With LDA, we obtain for Ca(OH)2 (P-3m1) a lattice constant a of 3.498 Å and a lattice constant c of 4.617 Å. Experiment gives it a = 3.582, c = 4.904 Å.
With revPBE, we obtain for B19 TiPt (Pmma) a lattice constant a of 4.655 Å, a lattice constant b of 2.789 Å and a lattice constant c of 4.905 Å. Experimentally, it has a = 4.59 Å (powder, X-ray diffraction, on the paper's own axes).